Simulation summary

At the r2SCAN+rVV10 level, La5SbS4 (Immm) shows an absorption of a small sphere in water (400 to 700 nm) of 21 μm²/μm³ and an absorption of a small sphere in water (700 to 1350 nm) of 24 μm²/μm³.
At the r2SCAN level, Hf2ZrAs (Cmcm) shows a volume of 20.4 Å³ per atom.
According to r2SCAN shifted to the HSE06 gap, Br4F4SnSr3 (P4mm) has an onset of direct absorption at 1 per μm of 4.30 eV, a calculated onset above band gap of 0.51 eV, an onset of direct absorption at 10 per μm of 4.74 eV, a direct absorption at 589 nm of 0.00 per μm and an efficiency of an ideal solar cell 0.5 μm thick by direct absorption of 0.0 %.
According to r2SCAN, Al3HfNi12 (P4/mmm) has a magnetisation of 0.16 T and a spin polarisation at Fermi level of -71 %.
According to r2SCAN, LaPtAg2 (Cmcm) has an electrons per atom (filled shells, La 5d) of 2.2, a band centre from the Fermi level (filled shells, La 5d) of -2.71 eV, an electrons per atom (filled shells, La 4f) of 0.2, a band centre from the Fermi level (filled shells, La 4f) of -2.48 eV, an electrons per atom (filled shells, Pt 5d) of 9.1 and a band centre from the Fermi level (filled shells, Pt 5d) of -2.92 eV.
According to HSE06, LiAgRuCl6 (P-31c) has a calculated band gap of 1.35 eV.
According to r2SCAN+rVV10, CdLaSe3Tl (Cmcm) has a nearest neighbours (Cd–Se) of 2.60 Å, a nearest neighbours (La–Se) of 3.01 Å and a nearest neighbours (Tl–Se) of 3.31 Å.
According to r2SCAN, Dy5S7 (C2/m) (remark: 4f levels left out) has a calculated band gap of 0.00 eV.
At the r2SCAN level, Y4Pd15Sb (P4/mmm) shows a reflectance (450 nm) of 57 %, a reflectance (550 nm) of 49 %, a reflectance (633 nm) of 46 % and a reflectance (650 nm) of 47 %.
At the r2SCAN+rVV10 level, K2SnS3 (P-1) shows an electron density of states mass of 0.48 m_e, an effective density of conduction states at 300 K of 8.3e+18 per cm³, a distance to the next conduction band of 0.42 eV, a hole mass of 3.3 m_e, a hole density of states mass of 7.2 m_e and an effective density of valence states at 300 K of 4.8e+20 per cm³.
At the r2SCAN level, Co2PSi3 (P-4m2) shows a colour CIELAB (L*) of 65, a colour CIELAB (a*) of -1, a colour CIELAB (b*) of -4 and a colour CIELAB (C*) of 4.
According to r2SCAN, O14Tl3V5 (P31m) has a gap slope with pressure of -146 meV/GPa, a calculated gap slope with log volume of 3.80 eV, a calculated least direct gap slope with log volume of 3.64 eV and a hydrostatic bulk modulus of 26.0 GPa.
At the r2SCAN level, Fe3PdPt12 (P4/mmm) shows a formation energy of -0.24 eV per atom.
According to r2SCAN, CrFe4Ta (P-3m1) has a plasma frequency of 2.60 eV, a rms Fermi velocity of 2.07 ×10⁵ m/s, a resistivity times mean free path of 16.8 ×10⁻¹⁶ Ω m², a lowest plasma frequency of 2.33 eV, a highest plasma frequency of 2.73 eV and a resistivity times mean free path along best axis of 15.3 ×10⁻¹⁶ Ω m².
According to r2SCAN, CeOSe (P4/nmm) has an electrons per atom (filled shells, Ce 5d) of 1.5, a band centre from the valence band top (filled shells, Ce 5d) of -3.87 eV, an electrons per atom (filled shells, Ce 4f) of 1.0, a band centre from the valence band top (filled shells, Ce 4f) of -1.96 eV, an electrons per atom (filled shells, O 2p) of 4.6 and a band centre from the valence band top (filled shells, O 2p) of -4.30 eV.
According to r2SCAN, YCu2GaAl (P4/nmm) has an electrons per atom (filled shells, Ga 4p) of 2.7, a band centre from the Fermi level (filled shells, Ga 4p) of -2.56 eV, an electrons per atom (filled shells, Al 3p) of 2.5 and a band centre from the Fermi level (filled shells, Al 3p) of -3.02 eV.
According to r2SCAN+rVV10, Br6GdTl3 (P21/c) has a mean Bader charge (Tl) of 0.70 e, a mean Bader charge (Gd) of 2.00 e and a mean Bader charge (Br) of -0.68 e.
At the r2SCAN level, BiRu2Sc6 (Immm) shows a resistivity times mean free path along worst axis of 34.8 ×10⁻¹⁶ Ω m².
At the HSE06 level, H2O5Pa2Rb3 (I4/mmm) shows a calculated band gap of 0.00 eV.
According to r2SCAN+rVV10, AsCsPbS4 (P21) has an energy above hull of 0.0 meV/atom, a cohesive energy of 3.44 eV/atom, a density of 4.46 g/cm³ and a formation energy with spin-orbit coupling of -0.657 eV/atom.
According to r2SCAN, PdPtSr2 (P4/mmm) has a quadrupole coupling size (Pd) of 7.31 MHz and a highest NQR line (Pd) of 2.19 MHz.
According to r2SCAN, Ti3Ir2Au (P4/mmm) has a resistivity times mean free path along worst axis of 17.7 ×10⁻¹⁶ Ω m² and a spin polarisation of current of -2 %.
At the r2SCAN+U+rVV10 shifted to the HSE06 gap level, Cl4FeNaRb (P21) shows a refractive index at 589 nm (at 12° from c) of 1.67, a refractive index at 589 nm (along b) of 1.68 and a refractive index at 589 nm (at 30° from a) of 1.68.
According to r2SCAN, S6SiV3 (P63/mcm) has a largest spin moment within a sphere of 1.57 μB, a mean spin splitting in the top 1 eV of filled states of 0.016 eV, a mean spin splitting in the bottom 1 eV of empty states of 0.009 eV and a best other order less best altermagnet of 0.9 meV per magnetic atom.
According to r2SCAN, SnZr3 (Cmcm) has a reflectance (450 nm) of 50 %, a reflectance (550 nm) of 53 %, a reflectance (633 nm) of 54 % and a reflectance (650 nm) of 54 %.
At the r2SCAN level, Y12Zn6Sn (Im-3) shows an interband ε2 (3 eV) of 7.5 and an interband ε2 (5 eV) of 4.8.
According to r2SCAN, La2NbO6Rb (C2/m) has a mean electron effective mass of 3.00 electron masses.
Experimentally, SrRh2B2 (Fddd) has a volume of 15.02 Å³/atom (diffraction). According to r2SCAN, SrRh2B2 (I4/mmm) has a volume of 16.0 Å³ per atom.
According to HSE06, C20H10F6 (C2/c) has a calculated least direct gap of 2.96 eV and a calculated band gap with spin-orbit coupling of 2.92 eV.
At the r2SCAN+rVV10 level, Ba3IrPt (R-3m) shows a mean Bader basin volume (Ba) of 45.1 Å³, a mean Bader basin volume (Ir) of 27.4 Å³ and a mean Bader basin volume (Pt) of 41.4 Å³.
According to r2SCAN, Ag2LiPS4 (I-4) has a formation energy of -0.53 eV per atom.
According to r2SCAN+rVV10, PSTe2Y4 (P2/m) has a resistivity times mean free path along worst axis of 50.8 ×10⁻¹⁶ Ω m².